Crystal, Symmetry, System, Theory, Remark, Result, experiment
GaAlN2, P3m1, -2.4% biaxial strain in the (0001) plane, LAK, -, reciprocal of the direction-averaged inverse hole effective mass 0.743 m_0, -
Ge2 Mn1 O7 Sc1, Cmme, -, PBE+U, -, total magnetic moment per atom 0.00 μ_B/atom, -
α-quartz SiO2, P3221, uniaxial [0001] strain of -1.2%, PBEsol, -, mean atomic volume 12.8 Å³ per atom, unstrained SiO2 (P3221): volume 12.56 Å³/atom (diffraction)
Ca2 Cu1 Fe1 O4, P4/mmm, -, r²SCAN, -, DOS near EF (about ±0.2 eV) 0.129 states/eV per atom; degree of spin polarisation around EF -7.01 %; highest spin magnetic moment among all atomic sites 3.332 Bohr magnetons, -
O3 Sr1 Zr1, Cmcm, "-2.25% biaxial strain parallel to (001), zero out-of-plane strain", PBEsol, -, mean in-plane normal stress in the tension-positive convention -8.824 GPa, -
Gd2 S1 Se2, P-6m2, -, PBE, doubtful: the gap is so narrow that the bands may be inverted, average electron effective mass 6.45 m_0, -
Hf2 S8 Ti1 Zr1, P2/m, -, PBE+D3(BJ), -, smallest first-neighbour distance of sulfur 2.447 Å; longest S bond length in the first coordination shell 2.544 Å, -
CoS2, Pa-3, -, r²SCAN, -, total magnetic moment per atom 0.33 μ_B/atom, "saturation moment per atom 0.27 μB (pyrite, given as unpaired electrons per Co, saturation magnetization)"
Al2 C4 Hf3 Nb3, P-3m1, uniaxial [0001] strain of -1.5%, PET-MAD-S 1.6 (machine-learned potential), -, mean atomic volume 14.2 Å³ per atom, -
Cd3 Hg3 Mg1 Te7, R3m, under biaxial strain of +1% in the (0001) plane, PET-OMat-S (machine-learned potential), -, E_strain 1.468 meV atom⁻¹; mean in-plane normal stress in the tension-positive convention 0.647 GPa, -
Mn2SeTe, P3m1, on the lattice of Zn2SeTe, PBE, -, theoretical band gap Eg 0.00 eV, "Mn2SeTe (alloy, P63mc): band gap 2.7 eV (film, UV-visible optical transmission)"
Bi1 Ca4 O1 Sb1, I4mm, -, MACE-MPA-0 (machine-learned potential), -, polycrystalline shear modulus in the Voigt-Reuss-Hill approximation 31.16 GPa; E_VRH 75.52 GPa; elastic modulus C11 89.80 GPa; elastic modulus C12 25.98 GPa; elastic modulus C13 23.57 GPa; elastic modulus C33 70.11 GPa, -
MgCdCu2O4, R3m, -, PBEsol, -, mean atomic volume 12.4 Å³ per atom, -
Ru3 Sb4, C2/m, uniaxial [010] strain of +2.25%, PET-OMAD-S (machine-learned potential), -, E_strain 3.323 meV atom⁻¹; uniaxial stress σ (positive in tension) 2.606 GPa, -
Ca1 O6 Sr1 Zr2, I-42m, -, vdW-DF-C09, -, average electron effective mass 0.89 m_0, -
S1 Te1 Ti1, P-3m1, -, PBE+D3(BJ), -, density 5.157 g/cc; nearest-neighbor distance averaged over all atoms 2.534 Å; a 3.483 Å; c-axis length 12.72 Å; Ti-site bond length averaged over the 6 nearest neighbours 2.604 Å, -